Computed values

When monoclinic W2Zr2N3 (space group C2/m, no. 12) (uniaxial strain ∥ [100]: +0.8%) is calculated with PBEsol, the mean atomic volume is 12.2 Å³ per atom.

When monoclinic C5H4F2OS2 (space group C2/c, no. 15) is calculated with r²SCAN+D3(BJ)-ATM, the mean atomic volume is 12.9 Å³ per atom.

When HfZn3Ga3 (space group R-3m) (-1% biaxial strain in the (0001) plane) is calculated with PET-MAD-S 1.6 (machine-learned potential), the mean atomic volume is 17.6 Å³ per atom.

When tetragonal CrTi4N4 (space group I4/m, no. 87) ((001) plane strained biaxially by +2.4%) is calculated with CHGNet 0.3.0 (machine-learned potential), the mean atomic volume is 10.6 Å³ per atom.

We ran SevenNet-l3i5 (machine-learned potential) on tetragonal PbCd2S3 (space group I4/mmm, no. 139) and found that its mean atomic volume is 23.0 Å³ per atom.

We ran PBEsol on trigonal Ti2VSi2C5 (space group P3m1, no. 156) ((11-20) plane strained biaxially by +1.5%) and found that its mean atomic volume is 11.7 Å³ per atom.

We ran PBEsol on tetragonal FeCuMg2O3Se (space group P4/nmm, no. 129) and found that its mean atomic volume is 12.5 Å³ per atom.

When kesterite-type CZTS (pressurized to 8 GPa) is calculated with HSE06, the mean atomic volume is 18.4 Å³ per atom. Measurements on Cu2ZnSnS4 (I-4) at ambient pressure find a volume of 20.02 Å³/atom (293 K, diffraction).